Computed values

Crystal & Symmetry & Theory & Remark & E$_{f}$ [eV/atom] & experimental value \\
\hline
Ba2CdBi2 & Cmc21 & WC & - & -0.83 & - \\
ordered CrTe$_{0.75}$Se$_{1.25}$ & R3 & SevenNet-0 (machine-learned potential) & - & -0.34 & - \\
AuInTeSe & P1 & DFT-PBEsol & - & -0.19 & - \\
Pt3Sn2Pb & R32 & N12 & - & -0.43 & - \\
In$_{2}$GaN$_{3}$ & Cmc2$_{1}$ & PET-MAD-S 1.6 (machine-learned potential) & - & -0.28 & - \\
PtRhAl$_{2}$ & I$\bar{4}$m2 & RPA@r2SCAN & - & -0.86 & - \\
ordered Sn$_{0.2}$Ge$_{0.4}$Si$_{0.4}$ & Imm2 & DFT (LDA) & - & 0.08 & - \\
full-Heusler MnCo$_{2}$Al & - & TPSS & - & -0.40 & MnCo2Al (alloy, Pm-3m): formation enthalpy = -110.4 kJ/mol (298 K, high-temperature direct synthesis calorimetry) \\
ordered Ge$_{0.5}$SiSn$_{0.5}$PbC$_{2}$ & P1 & DFT (r2SCAN) & - & 0.64 & - \\
LuGaNb$_{2}$O$_{8}$ & Cm & MACE-MPA-0 (machine-learned potential) & - & -2.83 & - \\
Ti$_{6}$CSb & R$\bar{3}$ & DFT-PBEsol & - & -0.45 & - \\
Cd$_{7}$S$_{5}$Se$_{2}$ & R3m & DFT-PBEsol & - & -0.62 & - \\
In$_{4}$BAs$_{5}$ & R3m & hybrid DFT (HSE06) & - & -0.07 & - \\
Rb$_{4}$GaBr$_{5}$ & I4 & DFT-PBEsol & - & -1.59 & - \\
Rh3Al5 & Fmm2 & hybrid DFT (HSE06) & doubtful: it includes the strain energy of another functional's geometry & -0.86 & - \\
Mg$_{6}$SO$_{3}$Se$_{2}$ & P1 & DFT-PBEsol & - & -1.84 & - \\
ZrMo$_{3}$B$_{4}$ & Pmm2 & GAM & doubtful: it includes the strain energy of another functional's geometry & -0.78 & - \\
YHf$_{2}$B$_{6}$ & P6/mmm & DFT (r2SCAN) & - & -0.91 & - \\
Rb$_{2}$TlInTe$_{2}$ & Pm & PBEsol+D3(BJ) & doubtful: it includes the strain energy of another functional's geometry & -0.51 & - \\
CGe$_{2}$Si$_{5}$ & I$\bar{4}$2m & PBEsol+D3(BJ) & doubtful: it includes the strain energy of another functional's geometry & 0.09 & - \\
Al$_{3}$As$_{2}$Sb & P3m1 & SCAN & doubtful: it includes the strain energy of another functional's geometry & -0.43 & - \\
Ta$_{2}$HfSi$_{3}$C$_{6}$ & P3m1 & DFT-PBEsol & - & 0.02 & - \\
NbPd2Al & P4/mmm & r2SCAN+SOC & doubtful: it includes the strain energy of another functional's geometry & -0.63 & - \\
ordered In$_{0.5}$Ga$_{0.5}$Se & C2/c & hybrid DFT (HSE06) & - & -0.58 & - \\
ordered CdSe$_{0.8}$Te$_{0.2}$ & I4/mmm & DFT-PBEsol & - & -0.42 & - \\
Mo$_{3}$AlCN & P$\bar{3}$m1 & DFT (r2SCAN) & - & -0.11 & - \\
NbRhAu & I4mm & revTPSS & doubtful: it includes the strain energy of another functional's geometry & -0.28 & - \\
wolframite-type InVO4 & P2/c & DFT (r2SCAN) & - & -2.22 & - \\
Zr$_{3}$Zn & I4/mmm & hybrid DFT (HSE06) & - & -0.08 & - \\
NiCu$_{3}$Ga$_{2}$ & P$\bar{3}$m1 & DFT (r2SCAN) & - & 0.07 & - \\
ordered CdSn$_{0.5}$Si$_{0.5}$Bi$_{2}$ & I$\bar{4}$ & DFT (LDA) & doubtful: it includes the strain energy of another functional's geometry & 0.19 & - \\
SrNiGaGe$_{2}$ & I4mm & hybrid DFT (HSE06) & - & -0.47 & - \\